Formula & Space group & Case & Theory & Remark & Result & measured \\
\hline
ZrTiCu & Cmmm & - & HSE06 & - & D(E) averaged from about 0.2 eV below to about 0.2 eV above E_F 0.366 states/eV per atom; Hill shear modulus 56.67 GPa; VRH-averaged elastic modulus E 146.3 GPa; Poisson's ratio ν_H in the Hill approximation 0.291; isotropic aggregate V_P 5.469 km s⁻¹; polycrystalline transverse sound velocity 2.971 km s⁻¹ & - \\
tetragonal AgVZr2 & P4/mmm & - & r²SCAN & - & D(E) averaged from about 0.2 eV below to about 0.2 eV above E_F 1.053 states/eV per atom; Fermi-surface average of v_F 2.932 10⁵ m/s & - \\
trigonal Ga2Ni2LaMg & P-3m1 & (0001) in-plane biaxial strain of +0.8% & vdW-DF3-opt2 & - & D(E) averaged from about 0.2 eV below to about 0.2 eV above E_F 0.638 states/eV per atom; E_strain 1.271 meV atom⁻¹; average in-plane normal stress (+ tensile, − compressive) 1.528 GPa & - \\
Ba4O3 & R-3m & at 1 GPa & PBEsol & - & D(E) averaged from about 0.2 eV below to about 0.2 eV above E_F 0.363 states/eV per atom & - \\
ZrFeNi6 & P4/mmm & - & r²SCAN+rVV10 & - & D(E) averaged from about 0.2 eV below to about 0.2 eV above E_F 0.538 states/eV per atom; spin polarization P close to the Fermi level -59.23 %; maximum local spin moment 3.349 Bohr magnetons & - \\
monoclinic Pt2WSe3Te3 & Cm & P = 4 GPa & optB88-vdW & - & D(E) averaged from about 0.2 eV below to about 0.2 eV above E_F 0.618 states/eV per atom & - \\
YRu2Cd3 & P6/mmm & at 10 GPa & r²SCAN+D3(BJ) & - & D(E) averaged from about 0.2 eV below to about 0.2 eV above E_F 0.853 states/eV per atom & - \\
monoclinic NiSc5 & C2/m & P = 2 GPa & BLYP & - & D(E) averaged from about 0.2 eV below to about 0.2 eV above E_F 1.357 states/eV per atom & - \\
tetragonal HfScP2 & P4/mmm & - & r²SCAN & - & D(E) averaged from about 0.2 eV below to about 0.2 eV above E_F 0.305 states/eV per atom; Fermi-surface average of v_F 7.884 10⁵ m/s & - \\
tetragonal AlCdZr2 & P4/mmm & in the Zr2ZnAl lattice & SOGGA & - & D(E) averaged from about 0.2 eV below to about 0.2 eV above E_F 0.801 states/eV per atom; Fermi-surface average of v_F 3.535 10⁵ m/s & - \\
tetragonal Al3CoPt2 & P4/mmm & - & LDA & - & D(E) averaged from about 0.2 eV below to about 0.2 eV above E_F 0.560 states/eV per atom & - \\
orthorhombic Zn2SnCuO4 & Pmm2 & - & PBEsol & - & D(E) averaged from about 0.2 eV below to about 0.2 eV above E_F 0.638 states/eV per atom; spin polarization P close to the Fermi level -66.35 %; maximum local spin moment 0.515 Bohr magnetons & - \\
orthorhombic platinum diselenide & Pnnm & - & rMS-RPBEl & - & D(E) averaged from about 0.2 eV below to about 0.2 eV above E_F 0.483 states/eV per atom & - \\
tetragonal PdHf & P4/nmm & (110) in-plane biaxial strain of -3% & r²SCAN & - & D(E) averaged from about 0.2 eV below to about 0.2 eV above E_F 0.719 states/eV per atom; Fermi-surface average of v_F 3.117 10⁵ m/s; E_strain 31.62 meV atom⁻¹; average in-plane normal stress (+ tensile, − compressive) -9.863 GPa & - \\
monoclinic SnVSe3Te & Pm & in the VPtSe3Te lattice & rev-vdW-DF2 & - & D(E) averaged from about 0.2 eV below to about 0.2 eV above E_F 0.652 states/eV per atom; spin polarization P close to the Fermi level 47.31 %; maximum local spin moment 1.184 Bohr magnetons & - \\
tetragonal Ga4Ti5Hf & P4/m & - & PBEsol & - & D(E) averaged from about 0.2 eV below to about 0.2 eV above E_F 1.066 states/eV per atom & - \\
tetragonal ZnCuAu2 & P4/mmm & - & HSE06 & - & D(E) averaged from about 0.2 eV below to about 0.2 eV above E_F 0.222 states/eV per atom & - \\
cubic BiDyBa2O6 & Fm-3m & P = 4 GPa & PBEsol & - & D(E) averaged from about 0.2 eV below to about 0.2 eV above E_F 0.350 states/eV per atom; spin polarization P close to the Fermi level -97.08 %; maximum local spin moment 4.898 Bohr magnetons & - \\
tetragonal SnNiPd & P4/nmm & - & HSE06 & - & D(E) averaged from about 0.2 eV below to about 0.2 eV above E_F 0.171 states/eV per atom & - \\
monoclinic Zr2HfS3Te3 & Cm & (001) in-plane biaxial strain of -1.2% & r²SCAN+D3(BJ) & - & D(E) averaged from about 0.2 eV below to about 0.2 eV above E_F 0.156 states/eV per atom; E_strain 2.919 meV atom⁻¹; average in-plane normal stress (+ tensile, − compressive) -1.389 GPa & - \\
cubic mercurous fluoride & F-43m & - & MN12-L & - & D(E) averaged from about 0.2 eV below to about 0.2 eV above E_F 0.381 states/eV per atom; Fermi-surface average of v_F 6.398 10⁵ m/s & - \\
trigonal W2ZrSe4Te2 & P3m1 & - & r²SCAN+rVV10 & - & D(E) averaged from about 0.2 eV below to about 0.2 eV above E_F 0.385 states/eV per atom & - \\
tetragonal Zn2Ni4IrCoC2 & I4/mmm & - & PBEsol & - & D(E) averaged from about 0.2 eV below to about 0.2 eV above E_F 0.636 states/eV per atom; Hill shear modulus 92.15 GPa; VRH-averaged elastic modulus E 244.7 GPa; C11 328.1 GPa; C12 211.4 GPa; C13 135.9 GPa & - \\
rhombohedral CdNi2AgSc4 & R-3m & - & LDA & - & D(E) averaged from about 0.2 eV below to about 0.2 eV above E_F 0.768 states/eV per atom & - \\
tetragonal UGeS & I4/mmm & - & LDA & - & D(E) averaged from about 0.2 eV below to about 0.2 eV above E_F 1.567 states/eV per atom; spin polarization P close to the Fermi level 52.90 %; maximum local spin moment 1.331 Bohr magnetons & UGeS (P4/nmm): ordered moment = 1.26 μB (for U, 4 K, neutron powder diffraction) \\
orthorhombic iridium monoboride & Cmcm & (010) in-plane biaxial strain of -1.5% & PBEsol & - & D(E) averaged from about 0.2 eV below to about 0.2 eV above E_F 0.123 states/eV per atom; E_strain 9.848 meV atom⁻¹; average in-plane normal stress (+ tensile, − compressive) -9.320 GPa & - \\
orthorhombic AlRu3W4 & Pmmm & - & rMS-RPBEl & - & D(E) averaged from about 0.2 eV below to about 0.2 eV above E_F 1.096 states/eV per atom & - \\
trigonal Hf3S5Te & P3m1 & (0001) in-plane biaxial strain of +1.2% & r²SCAN+D3(BJ) & - & D(E) averaged from about 0.2 eV below to about 0.2 eV above E_F 0.187 states/eV per atom; E_strain 2.771 meV atom⁻¹; average in-plane normal stress (+ tensile, − compressive) 1.773 GPa & - \\
hexagonal PbAu & P63/mmc & - & HISS+SOC & - & D(E) averaged from about 0.2 eV below to about 0.2 eV above E_F 0.310 states/eV per atom; Fermi-surface average of v_F 11.65 10⁵ m/s; Hill shear modulus 17.50 GPa; VRH-averaged elastic modulus E 48.52 GPa; C11 83.53 GPa; C12 64.24 GPa & - \\
tetragonal Sn3Si & I-42d & - & PBEsol & doubtful: the k-mesh, or the interpolation on it, may be too coarse & D(E) averaged from about 0.2 eV below to about 0.2 eV above E_F 0.501 states/eV per atom & - \\
MnPt7 & I4/mmm & - & PBEsol & - & D(E) averaged from about 0.2 eV below to about 0.2 eV above E_F 1.087 states/eV per atom; spin polarization P close to the Fermi level 23.13 %; maximum local spin moment 3.649 Bohr magnetons & - \\
tetragonal GaRh2Mn & I4/mmm & in the VRh2Ga lattice & PBEsol & - & D(E) averaged from about 0.2 eV below to about 0.2 eV above E_F 0.894 states/eV per atom; Fermi-surface average of v_F 2.843 10⁵ m/s; spin polarization P close to the Fermi level 55.40 %; maximum local spin moment 2.993 Bohr magnetons & - \\